Calculated properties

| Crystal | Symmetry | Case | lab value | Theory | Calculated smallest direct gap [eV] |
|---|---|---|---|---|---|
| B3 beryllium sulphide | - | - | - | GW (G0W0 from LDA) | 7.342 |
| barium trisulfide (BaS3) | P-42_1m | -1% biaxial strain in the (110) plane | BaS3 (P-421m): optical gap 2.6 eV (give or take 0.1, at room temperature, from a Tauc plot of transmittance, on a polycrystalline film) | GGA-PBE | 1.355 |
| hexagonal GaInO3 | - | - | GaInO3 (β-Ga2O3 type, C2/m): band gap 3.3 eV (approximate) | GW (G0W0 from PBE) | 3.122 |
| cubic BAs | F-43m | at 3 GPa | BAs (F-43m) at ambient pressure: smallest direct gap 4.12 eV (298 K, ellipsometry) | GGA-PBEsol | 3.284 |
| fluorite-type silicon dioxide | - | - | SiO2 (P42/mnm): optical gap 8.75 eV (single crystal, 290 K, optical absorption threshold) | rSCAN | 2.604 |
| ordered Sc0.5Al0.5N | P4/mmm | - | - | GW (G0W0 from PBE) | 1.740 |
| cadmium dolomite (Cd0.5Mg0.5CO3) | - | - | - | HSE06@PBE | 6.455 |
| ordered Ge0.5Si0.5C | P-4m2 | -1% biaxial strain in the (100) plane | - | HSE06@PBE | 2.558 |